First-principles data

spinel MgGa2O4 (Fd-3m)
functional: DFT-PBE
volume: 10.9 Å³/atom

Co1 Ru1 Si4 (R-3m)
functional: PET-OMat-S (machine-learned potential)
volume: 14.0 Å³/atom

C1 Cd3 Te1 (Pmmm)
functional: PET-OMAD-S (machine-learned potential)
volume: 22.1 Å³/atom

hexagonal hafnium diboride
functional: DFT-PBE
volume: 9.9 Å³/atom
measured: volume 9.90 Å³/atom (diffraction)

α-quartz GeO2 (P3221)
functional: MACE-MPA-0 (machine-learned potential)
volume: 14.4 Å³/atom
measured: volume 13.54 Å³/atom (298 K, diffraction)

Hg7 Mg1 O8 (P3m1)
functional: SevenNet-0 (machine-learned potential)
volume: 17.6 Å³/atom

MgO2 (magnesium dioxide) (R-3m)
functional: DFT (LDA)
volume: 9.9 Å³/atom

W7Mo (C2/m)
functional: GFN1-xTB (tight binding)
volume: 17.2 Å³/atom

Al2 As1 Ca1 Ga1 (P3m1)
functional: DFT-PBE
volume: 22.4 Å³/atom

β-indium(II) selenide (P63/mmc)
functional: r2SCAN+D4
volume: 29.9 Å³/atom

S (sulphur) (P3121)
functional: PBEsol+D3
volume: 20.8 Å³/atom
measured: S (Fddd): volume 25.76 Å³/atom (298 K, diffraction)

Zr6AlSiC4 (P-6m2)
functional: PET-MAD-S 1.6 (machine-learned potential)
volume: 15.7 Å³/atom

half-Heusler MgPtSb
functional: DFT-PBEsol
volume: 20.6 Å³/atom

TaNbRu2 (P4/mmm)
functional: DFT-PBE
volume: 16.1 Å³/atom

N5 Sc4 Y1 (I4/m)
functional: DFT-PBEsol
volume: 11.8 Å³/atom

In2NP (P-6m2)
functional: rVV10
volume: 25.4 Å³/atom

1T-hafnium(IV) selenide (P-3m1), -1% isotropic strain within the (0001) plane
functional: DFT (LDA)
volume: 23.0 Å³/atom

As5 Co3 Ni6 Sr1 (P63/mmc)
functional: DFT-PBE
volume: 14.5 Å³/atom

Ge2 Mn1 (Fmmm)
functional: PET-OMat-S (machine-learned potential)
remark: not the ground state
volume: 14.8 Å³/atom

zinc-blende ZnS (F-43m), at 2 GPa
functional: DFT-r2SCAN
volume: 19.0 Å³/atom
measured: ZnS (F-43m) at ambient pressure: volume 19.78 Å³/atom (diffraction)

AlB2P2Sb (P3m1), at 10 GPa
functional: DFT-PBE
volume: 15.7 Å³/atom

Mg2 O5 Zn3 (Imm2), +1.5% isotropic strain within the (010) plane
functional: rigid-ion Morse (force field)
volume: 12.0 Å³/atom

C1 N1 Na1 O1 (R3m)
functional: DFT (LDA)
volume: 12.9 Å³/atom
measured: volume 13.93 Å³/atom (diffraction)

LiFePO4 (lithium ferrophosphate) (I-4), AFM, alternating (110) planes
functional: DFT-PBEsol
volume: 11.9 Å³/atom
measured: LiFePO4 (Pnma): volume 10.39 Å³/atom (293 K, diffraction)